formula	symmetry	case	functional	result	expt.
antimony telluride	R-3c	+2% uniaxial strain along [1-100]	TM	average volume per atom 34.2 Å³ per atom	unstrained Sb2Te3 (R-3m): volume 31.97 Å³/atom (302 K, diffraction)
Co2 Fe1 Mn1 Ni4	Pmm2	-	r²SCAN	net magnetic moment μ 1.54 μB per atom	-